Simulation summary

## Ag5Sr (P6/mmm, hexagonal)
MACE-MPA-0 (machine-learned potential) results
volume per atom: 22.6 A^3/atom
lab value: volume 21.47 Å³/atom (diffraction)